DFT results

We ran MACE-MPA-0 (machine-learned potential) on VHfS₄ (space group Pc) and found that its cell volume per atom is 18.2 Å3/atom.
In experiments on RbBr (Fm-3m), the highest zone-centre phonon is 88 cm⁻¹ (film, far-infrared transmission). We ran PBEsol on rock salt RbBr (space group Fm3̄m) ((001) plane strained biaxially by -1%) (remark: without LO-TO splitting) and found that its ω_max(Γ) is 93 cm⁻¹.